Crystal	Space group	System	Method	Remark	Calculated bandgap energy [eV]	experimental value
orthorhombic SnCoCuAg	Pmmm, orthorhombic	+4.5% shear strain between [010] and [100]	optB88-vdW	-	0.00	-
C6H14F2N2O10Sn2	P-1	at 3 GPa	HSE06	-	3.63	-
BaCoC2O6	R-3m	-	PBEsol+DMFT	-	4.07	-
rhombohedral MgCN₂	R3̄m, rhombohedral	-2% uniaxial strain along [0001]	B3LYP	-	5.71	-
trigonal WHfSi₂C₄	P3m1, trigonal	P3m1 order with 40% unlike pairs	HSE06	-	0.00	-
cubic AlFe₂Hf	Fm3̄m, cubic	+2% uniaxial strain along [110]	HISS	-	0.00	-
triclinic V₂CuO₆	P1̄, triclinic	-	PBEsol	doubtful: the cell's symmetry or starting geometry may have kept it from a lower structure	0.51	-
rhombohedral Zn₂MgBa	R3m, rhombohedral	-2% uniaxial strain along [0001]	PBEsol	-	0.00	-
cubic Al₄CoMnO₈	F4̄3m, cubic	-	r2SCAN+rVV10	not the ground state	2.15	-
hexagonal GaTi₂N	P6₃/mmc, hexagonal	+0.8% uniaxial strain along [1-100]	HISS+SOC	-	0.00	-
orthorhombic GaIn₄B₂As₇	Imm2, orthorhombic	-	TASK	-	0.41	-
tetragonal AlYO₂S	P4mm, tetragonal	-1.2% biaxial strain in the (001) plane	PBEsol	-	3.40	-
trigonal MoMn₂S₄Se₂	P3m1, trigonal	-	vdW-DF-cx	-	0.00	-
orthorhombic Al₂In₃P₃Sb₂	Imm2, orthorhombic	+1% uniaxial strain along [100]	HSE06	-	1.11	-
monoclinic Pt₂TaSe₃Te₃	Cm, monoclinic	-	LDA	-	0.00	-
rhombohedral WTa₂B₆	R3̄m, rhombohedral	-2% uniaxial strain along [11-20]	PBEsol	-	0.00	-
Heusler InAg₂Gd	-	-	HSE06	-	0.00	-
rhombohedral TiMnCl₆	R3̄, rhombohedral	-	DD-RSH-CAM	-	3.78	-
tetragonal Fe₂Ca₃O₄Cl₂	I4/mmm, tetragonal	on the lattice of Sr3Fe2O4Cl2	r2SCAN	-	0.00	-
BaAl2O4	P6322	-	B3PW91	-	5.97	BaAl2O4 (P63): optical gap = 6.5 eV (roughly, at 10 K, by ultraviolet excitation spectroscopy, on a powder)
orthorhombic AlV₃	Cmcm, orthorhombic	-	HSEsol	-	0.00	AlV3 (phase not stated): band gap = 0 eV (a metal, no gap)
rhombohedral C₃I₃P₃	R3̄c, rhombohedral	at 3 GPa	r2SCAN+rVV10	-	1.35	-
tetragonal Pd₂Ni₂Fe₇Cu₃	P4mm, tetragonal	-	PBEsol	-	0.00	-
cubic GaCoVRu	F4̄3m, cubic	on the lattice of RuFeCoGa	HSE06	-	0.00	-